First-principles data

Q: What does SevenNet-l3i5 (machine-learned potential) give for L12 FePd3 (under 5 GPa)?
A: The atomic volume is 14.4 A^3/atom.

Q: What does DFT (PBEsol) give for LiIn7 (Fm-3m)?
A: The atomic volume is 24.2 A^3/atom.

Task: estimate the PET-OMat-S (machine-learned potential) result for Mo2NiCuAl6 (Amm2).
Answer: atomic volume 14.3 A^3/atom

Q: What does SevenNet-0 (machine-learned potential) give for Pb7S3Se3Te (R3m) (-2% biaxial strain in the (0001) plane)?
A: The atomic volume is 29.0 A^3/atom.

Task: estimate the DFT (r2SCAN) result for Hf2Ru (I4/mmm).
Answer: atomic volume 18.4 A^3/atom

Q: What does DFT (PBEsol) give for CrMoC2 (P-6m2)?
A: The atomic volume is 9.2 A^3/atom.

Task: estimate the DFT (PBEsol) result for Cs2NaVClF5 (I4mm) (FM spin arrangement).
Answer: atomic volume 18.8 A^3/atom

Q: What does DFT (r2SCAN) give for LiTi2PbO6 (C2/c)?
A: The atomic volume is 13.7 A^3/atom.

Q: What does PET-OMat-S+D3(BJ) (machine-learned potential) give for thiourea (CH4N2S) phase VI (Pnma) (under 4 GPa)?
A: The atomic volume is 8.7 A^3/atom.

Q: What does PET-OMat-S+D3(BJ) (machine-learned potential) give for Cd5Hg2S6Se (R3m)?
A: The atomic volume is 25.9 A^3/atom.

Task: estimate the GFN1-xTB (tight binding) result for ramsdellite-type TiO2.
Answer: atomic volume 9.8 A^3/atom
When it is measured, the volume is 11.43 Å³/atom (diffraction).

Task: estimate the DFT (PBEsol) result for TiNb6 (I4/mmm).
Answer: atomic volume 17.3 A^3/atom